Simulation summary

At the LDA level, Cr<sub>4</sub>PtPd<sub>2</sub>Ni<sub>3</sub> (P4mm) (remark: not the ground state; doubtful) shows a magnetic moment of 0.00 μB per atom. According to MACE-MPA-0 (machine-learned potential), CdH<sub>12</sub>TeO<sub>9</sub> (R3) has a lowest optical phonon at the zone centre (negative if imaginary) of 69.39 cm⁻¹. At the MACE-MPA-0 (machine-learned potential) level, Mn6FeGaC2 (Fm-3m) shows a formation energy of -0.07 eV per atom. According to LDA, PdGa (Pm-3m) has a volume of 14.0 Å³ per atom. When PdGa (P213) is measured, the volume is 14.68 Å³/atom (295 K, diffraction). At the HSE06 level, SnGe<sub>4</sub>C (Cm) (-1.5% uniaxial deformation along [001], cell otherwise fixed) shows a calculated band gap of 0.00 eV. According to PBEsol, Cs2Ag2ZrSe4 (C222) (remark: without LO-TO splitting) has a highest zone-center phonon of 274 cm⁻¹. At the r2SCAN level, Li<sub>3</sub>Ga (Fm-3m) shows a density of 2.396 g/cm³. At the GFN1-xTB (tight binding) level, Ti<sub>4</sub>AlN<sub>3</sub> MAX phase (ε<sub>biax</sub> = +3% in the (10-10) plane) shows an energy relative to the unstrained cell of 17.14 meV/atom and a mean in-plane stress, positive in tension of 8.470 GPa. According to r2SCAN, ScPt<sub>5</sub>Sb (P4/mmm) (uniaxial [100] strain of +3.6%) has a lattice constant c of 7.376 Å, a density of 15.49 g/cm³, a mean distance to the nearest neighbour of 2.710 Å, a shortest distance from Sc to its first shell of neighbours of 2.784 Å, a longest distance from Sc to its first shell of neighbours of 2.883 Å and a mean transverse strain of -1.182 %. At the HSE06 level, Sc<sub>4</sub>ZrAg (P4/mmm) (ε<sub>biax</sub> = +1.6% in the (001) plane) shows a calculated band gap of 0.00 eV. According to rev-vdW-DF2, TaRu2 (P6422) (remark: doubtful: it includes the strain energy of another functional's geometry) has a formation energy of -0.05 eV per atom. At the GAM level, In<sub>7</sub>NSb<sub>6</sub> (R3m) shows a density of states within about 0.4 eV of the Fermi level of 0.143 states/eV per atom.